First-principles data

1. tetragonal Mn2Sb [P4/nmm]: DFT-r2SCAN (remark: not the ground state) volume 18 Å³ per atom [experiment: volume 18.17 Å³/atom (diffraction)]
2. TaCoAl [Cmmm]: DFT-PBE volume 14 Å³ per atom
3. In3Ga3P5As [P3m1]: PET-MAD-S 1.6 (machine-learned potential) volume 23 Å³ per atom
4. Ti3Co3GeSi2 [P-62m]: DFT-PBE volume 13 Å³ per atom
5. Er2Ni12As7 [P-6]: DFT-PBE volume 14 Å³ per atom [experiment: volume 13.69 Å³/atom (diffraction)]
6. SnSb2Se2Te2 [R-3m], biaxial ε∥ = +0.8%, (0001) plane: PET-OMat-S (machine-learned potential) volume 29 Å³ per atom
7. TiMoS5 [Pmn21], at 4 GPa: GFN1-xTB (tight binding) volume 19 Å³ per atom
8. Sr2HfZrO6 [I4/m]: MACE-MPA-0 (machine-learned potential) volume 14 Å³ per atom
9. rock-salt ScN, -1.6% axial strain in the [110] direction: SevenNet-l3i5 (machine-learned potential) volume 11 Å³ per atom [experiment: unstrained ScN (Fm-3m): volume 11.46 Å³/atom (diffraction)]
10. ordered Mg0.75Hg0.25O [Cmmm]: DFT-PBE volume 11 Å³ per atom
11. ordered Ge0.375Si0.625 [Amm2]: PET-MAD-S 1.6 (machine-learned potential) volume 21 Å³ per atom
12. cubic SrHfO3 [Pm-3m], +0.8% axial strain in the [110] direction: SevenNet-0 (machine-learned potential) volume 14 Å³ per atom
13. Ti5Nb [Pmm2]: PET-OMAD-S (machine-learned potential) volume 17 Å³ per atom
14. BiNbSe4 [P-6m2]: optB88-vdW volume 26 Å³ per atom
15. Ba2CaTa3O9 [P4/mmm]: DFT-PBEsol volume 13 Å³ per atom
16. CuAl [P4/mmm]: PET-OMat-S (machine-learned potential) (remark: doubtful: it relaxed to a cell whose proportions differ from the given one's by over 8%) volume 13 Å³ per atom [experiment: CuAl (C2/m): volume 14.03 Å³/atom (diffraction)]
17. ilmenite-type LiTaO3 [R-3]: DFT-PBE volume 12 Å³ per atom [experiment: LiTaO3 (R3c): volume 10.56 Å³/atom (diffraction)]
18. AuCu2 [P-3m1], -3% axial strain in the [0001] direction: EAM (force field) volume 13 Å³ per atom
19. SrSO3 [P21/m]: DFT-r2SCAN volume 14 Å³ per atom
20. Nb4AlC3 [P63/mmc], -0.75% uniaxial strain along [1-100]: DFT-PBEsol volume 13 Å³ per atom
21. MgZnGe2O6 [R3], -1.2% uniaxial strain along [11-20]: DFT-PBEsol volume 10 Å³ per atom
22. LiSbSe2 [Cm], biaxial ε∥ = +1.5%, (001) plane: DFT (LDA) volume 23 Å³ per atom
23. GeSi5 [C2/m], -1% axial strain in the [001] direction: DFT-PBEsol volume 20 Å³ per atom
24. ordered Sc0.75In0.25N [P4/mmm]: DFT-PBEsol volume 12 Å³ per atom